## B2 TiRu
revPBE results
electronic density of states near the Fermi level (within about 0.4 eV): 0.293 states/eV per atom

## fcc Cu
DFT (PBE) results
electronic density of states near the Fermi level (within about 0.4 eV): 0.336 states/eV per atom
Voigt–Reuss–Hill shear modulus: 49.86 GPa
Young's modulus E in the Hill approximation: 133.5 GPa
C$_{11}$: 172.9 GPa
C$_{12}$: 120.9 GPa
C$_{44}$: 76.96 GPa
observed: shear modulus = 46 GPa (99.90% pure), Young's modulus = 130 GPa (fcc), C11 = 168.4 GPa (cubic, single crystal, 298 K), C12 = 122.5 GPa (fcc, single crystal, listed beside 0 K calculations), C44 = 74.64 GPa (fcc, 300 K, electromagnetic acoustic resonance)

## W [Im$\bar{3}$m]
WC results
electronic density of states near the Fermi level (within about 0.4 eV): 0.500 states/eV per atom

## orthorhombic OsB$_{2}$
DFT-LDA results
electronic density of states near the Fermi level (within about 0.4 eV): 0.221 states/eV per atom